{"formula": "Zr3HfCN3", "sg": "P3m1, trigonal", "xc": "PBEsol", "remark": "without LO-TO splitting", "top zone-centre optical mode [cm-1]": 679}
{"formula": "Pt-Ni compound Pt7Ni2", "sg": "P-31m, trigonal", "xc": "HSE06", "remark": "without LO-TO splitting", "top zone-centre optical mode [cm-1]": 206}
{"formula": "Mg5ZnTe6 (magnesium zinc telluride)", "sg": "P-31m, trigonal", "case": "uniaxial strain ε = -2% along [0001]", "xc": "PET-MAD-S 1.6 (machine-learned potential)", "remark": "without LO-TO splitting", "top zone-centre optical mode [cm-1]": 298}
{"formula": "BaCaMo4O8 (barium calcium molybdenum oxide)", "sg": "Amm2, orthorhombic", "case": "uniaxial strain ε = +3.6% along [001]", "xc": "r²SCAN", "remark": "without LO-TO splitting", "top zone-centre optical mode [cm-1]": 606}
{"formula": "RbTlCuAuI4", "sg": "C2", "case": "+1% uniaxial strain along [100], other dimensions held", "xc": "HSE12s", "remark": "without LO-TO splitting", "top zone-centre optical mode [cm-1]": 238}
{"formula": "Ta-Ru-Cu compound Ta3Ru4Cu", "sg": "Pmmm, orthorhombic", "case": "uniaxial strain ε = +4.5% along [001]", "xc": "PBEsol", "remark": "without LO-TO splitting", "top zone-centre optical mode [cm-1]": 232}
{"formula": "Ga4SbAsBi2", "sg": "I-4, tetragonal", "xc": "MACE-MPA-0 (machine-learned potential)", "remark": "without LO-TO splitting", "top zone-centre optical mode [cm-1]": 209}
{"formula": "ScAgO2 (scandium silver oxide)", "sg": "P6_3/mmc, hexagonal", "xc": "r²SCAN", "remark": "without LO-TO splitting", "top zone-centre optical mode [cm-1]": 672}
{"formula": "Hf-Zn compound HfZn5", "sg": "Cmmm, orthorhombic", "xc": "PET-MAD-S 1.6 (machine-learned potential)", "remark": "without LO-TO splitting", "top zone-centre optical mode [cm-1]": 196}
{"formula": "Al4HgAs4S", "sg": "R3m, rhombohedral", "case": "in the unit cell of HgGa4As4S", "xc": "r²SCAN", "remark": "without LO-TO splitting", "top zone-centre optical mode [cm-1]": 464}
{"formula": "Mg-Zr-Ti compound MgZr2Ti", "sg": "P4/mmm, tetragonal", "xc": "HSE06", "remark": "without LO-TO splitting", "top zone-centre optical mode [cm-1]": 260}
{"formula": "Al2InGaN4 (aluminum indium gallium nitride)", "sg": "Amm2, orthorhombic", "xc": "r²SCAN", "remark": "without LO-TO splitting", "top zone-centre optical mode [cm-1]": 736}
{"formula": "Pt-Au compound PtAu", "sg": "R-3m, rhombohedral", "xc": "r²SCAN", "remark": "without LO-TO splitting", "top zone-centre optical mode [cm-1]": 168}
{"formula": "GaIn5AsPSb4", "sg": "Cm, monoclinic", "case": "uniaxial strain ε = +0.5% along [100]", "xc": "PET-MAD-S 1.6 (machine-learned potential)", "remark": "without LO-TO splitting", "top zone-centre optical mode [cm-1]": 290}
{"formula": "Zn-Pd-Cu compound ZnPd2Cu", "sg": "Fm-3m, cubic", "xc": "HSE06", "remark": "without LO-TO splitting", "top zone-centre optical mode [cm-1]": 205}
{"formula": "CaZn3SeTe3", "sg": "R3m", "case": "-0.8% biaxial strain in the (0001) plane", "xc": "r²SCAN", "remark": "without LO-TO splitting", "top zone-centre optical mode [cm-1]": 237}
{"formula": "P", "sg": "R-3m, rhombohedral", "case": "at 2 GPa", "xc": "PET-OMat-S+D3(BJ) (machine-learned potential)", "remark": "without LO-TO splitting", "top zone-centre optical mode [cm-1]": 587, "lab value": "P (orthorhombic A17 black phosphorus, Cmce) at ambient pressure: highest zone-centre phonon = 467 cm⁻¹ (Raman)"}
{"formula": "CaNaAt3", "sg": "P6_3/mmc, hexagonal", "case": "at 3 GPa", "xc": "PBEsol", "remark": "without LO-TO splitting", "top zone-centre optical mode [cm-1]": 277}
{"formula": "NiO2F2", "sg": "P-1, triclinic", "case": "under uniaxial strain of +2.4% in the [010] direction, other dimensions fixed", "xc": "rVV10", "remark": "without LO-TO splitting", "top zone-centre optical mode [cm-1]": 1186}
{"formula": "MgZn8", "sg": "I4/mmm", "xc": "PET-OMat-S (machine-learned potential)", "remark": "without LO-TO splitting", "top zone-centre optical mode [cm-1]": 240}
{"formula": "Ca-Mg-Zn-In compound CaMgZn2In", "sg": "I-4m2, tetragonal", "xc": "LDA", "remark": "doubtful: it relaxed to a cell whose proportions differ from the given one's by over 8%; without LO-TO splitting", "top zone-centre optical mode [cm-1]": 259}
{"formula": "Pd-Zn compound Pd3Zn", "sg": "Pm-3m, cubic", "xc": "r²SCAN", "remark": "without LO-TO splitting", "top zone-centre optical mode [cm-1]": 221}
{"formula": "LaCO3F", "sg": "P-62m, hexagonal", "case": "sheared by +3.6% between the [0001] and [11-20] axes", "xc": "r²SCAN", "remark": "without LO-TO splitting", "top zone-centre optical mode [cm-1]": 1468}
{"formula": "TiVNi2Si4 (titanium vanadium nickel silicide)", "sg": "P4/mmm, tetragonal", "xc": "PET-OMat-S (machine-learned potential)", "remark": "without LO-TO splitting", "top zone-centre optical mode [cm-1]": 383}